Computed values

Within MACE-MPA-0 (machine-learned potential), trigonal Co-Al compound CoAl2 (P-3m1) (at 8 gigapascals) is found to have a volume per atom of 12.8 A^3/atom. hexagonal hafnium iron germanide HfFeGe (P-62m) was studied in GGA-PBEsol, where its volume per atom equals 14.7 A^3/atom. Within MACE-MPA-0 (machine-learned potential), SrMn2As2 (P-3m1) is found to have a volume per atom of 21.6 A^3/atom. Within r²SCAN, TaNbO4 (P21/c) (+1.5% uniaxial strain along [100]) is found to have a volume per atom of 11.8 A^3/atom. When CuAu (P4/mmm) is measured, the volume is 14.39 Å³/atom (diffraction). L10 CuAu (P4/mmm) was studied in MS2, where its volume per atom equals 14.3 A^3/atom. When Mg2Si (Fm-3m) is measured, the volume is 21.34 Å³/atom (diffraction). cubic magnesium silicide Mg2Si (Fm-3m) was studied in r²SCAN, where its volume per atom equals 21.1 A^3/atom. orthorhombic titanium molybdenum silicide TiMoSi4 (Amm2) ((100) biaxial strain, ε = -1.2%) was studied in GGA-PBEsol, where its volume per atom equals 13.8 A^3/atom. In the lab, LiCl (Fm-3m) shows a volume of 17.00 Å³/atom (diffraction). B1 LiCl was studied in GGA-PBE, where its volume per atom equals 17.0 A^3/atom. When InVO4 (Cmcm) is measured, the volume is 13.53 Å³/atom (diffraction). Within PBE+U, orthorhombic indium vanadium oxide InVO4 (Cmcm) is found to have a volume per atom of 14.3 A^3/atom. When TiO2 (P42/mnm) is measured, the volume is 10.41 Å³/atom (diffraction). Within GGA-PBE, hexagonal titanium oxide TiO2 (P6_222) is found to have a volume per atom of 20.1 A^3/atom. Experiment gives RbAgF3 (I4/mcm) a volume of 16.94 Å³/atom (diffraction). Within DFT-LDA, cubic rubidium silver fluoride RbAgF3 (Pm-3m) (input structure in space group I4/mcm) is found to have a volume per atom of 15.4 A^3/atom. monoclinic magnesium zinc oxide MgZn5O6 (Cm) was studied in GGA-PBEsol, where its volume per atom equals 11.9 A^3/atom.